fluorite-type cobalt disilicide, -1% biaxial strain parallel to (001) | r2SCAN | volume 12 Å³ per atom [experimental value: unstrained CoSi2 (Fm-3m): volume 12.87 Å³/atom (diffraction)]
orthorhombic Ba-Mg-Ga compound BaMg14Ga in Amm2, no. 38, +1% biaxial strain parallel to (010) | LDA | volume 23 Å³ per atom
tetragonal scandium copper manganese sulfide (ScCuMn2S4) in P4/mmm, no. 123 | PBE | density of states within about 0.2 eV of the Fermi level 0.478 states/eV per atom | spin polarisation near the Fermi level 31.73 % | largest spin moment on one atom 1.331 μB
cubic SiC7 in P-43m, no. 215, +2% biaxial strain in (001), no Poisson relaxation | non-SCC DFTB+LJ (tight binding) | energy relative to the unstrained cell 13.75 meV/atom | mean in-plane stress, positive in tension 14.41 GPa